Calculated properties

Zr2SeTe3 [P3m1]
functional: PBE+D3(BJ)
remark: without LO-TO splitting
highest Γ-point phonon frequency: 233 cm^-1

Sr2PbZrO6 [Fm-3m], at 5 GPa
functional: GGA-PBEsol
me*: 0.38 m_0

Ca2ScSbO6 [I4/m], on the lattice of Ca2ScVO6
functional: GGA-PBEsol
computed lowest direct band-gap energy E_dir: 4.422 eV

tetragonal AlNbO₄ (aluminium niobate) [P4̄m2]
functional: r2SCAN meta-GGA
remark: doubtful
me*: 0.76 m_0

tetragonal AgTi₂ [I4/mmm]
functional: GGA-PBEsol
lattice parameter a: 2.892 angstrom
c: 11.87 angstrom
mass per unit volume: 6.811 g cm⁻³
mean nearest-neighbor separation: 2.806 angstrom
shortest Ti–neighbor distance in the first coordination shell: 2.766 angstrom
maximum distance from Ti to its first-shell neighbors: 2.892 angstrom
measured: a = 2.96, c = 11.85 Å (MoSi2 type (C11b), converted to the accepted unit cell)

hexagonal ZnSe (zinc(II) selenide) [P6₃/mmc]
functional: PBE+D3
remark: doubtful
arithmetic mean of the Voigt and Reuss shear moduli: 9.44 GPa
isotropic Young's modulus in the Voigt–Reuss–Hill (VRH) scheme: 27.21 GPa
Poisson's ratio (Voigt–Reuss–Hill average): 0.441
measured: ZnSe (F-43m): shear modulus 28.9 GPa (polycrystal, ultrasonic pulse-echo overlap), Young's modulus 69 GPa, Poisson's ratio 0.28 (polycrystal, CVD)

O₄TiV, sheet, +1.5% in-plane uniaxial strain perpendicular to the shortest lattice vector
functional: HSE06 hybrid DFT
maximum local spin moment: 0.965 μB

orthorhombic CaO₆SnTi₂ [Pmm2]
functional: GGA-PBEsol
mass per unit volume: 4.513 g cm⁻³
mean nearest-neighbor separation: 1.941 angstrom
lattice parameter a: 3.678 angstrom
cell parameter along the b axis: 7.538 angstrom
average nearest-neighbor distance at the 4-coordinate Sn site: 2.267 angstrom

Sn2S2SeTe [P3m1]
functional: GGA-PBE
density of states within about 0.2 eV of the Fermi energy: 0.524 states/eV per atom

hexagonal PbV₃ [P6₃/mmc], lattice parameters set to V₃Sn values
functional: r2SCAN meta-GGA
density of states within about 0.2 eV of the Fermi energy: 1.165 states/eV per atom

demicheleite-(Cl) (bismuth sulfide chloride), uniaxial [010] strain of -1.5%
functional: DFT-LDA
computed bandgap: 1.69 eV
measured: unstrained BiSCl (SbSI type, Pnma): band gap 1.89 eV

tetragonal HgH₂ (mercury(II) hydride) [P4₂/mnm]
functional: PBE+D4
cell volume per atom: 15.7 Å3/atom

hexagonal Ga₂SeTe [P6̄m2]
functional: rev-vdW-DF2
formation energy: -0.42 eV/atom

tetragonal Pb₂ZrTiO₆ (PZT 50/50) [P4mm]
functional: DFT-LDA
formation energy: -2.82 eV/atom

tetragonal GeMg₄Si [P4/mmm], uniaxial [100] strain of +1.5%
functional: PET-MAD-S 1.6+D3(BJ) (machine-learned potential)
lowest optical-branch frequency at the BZ center (negative for an imaginary mode): 146.7 cm^-1

monoclinic BiK₆O₈Sb [P2]
functional: PBE0@PBE
computed lowest direct band-gap energy E_dir: 3.546 eV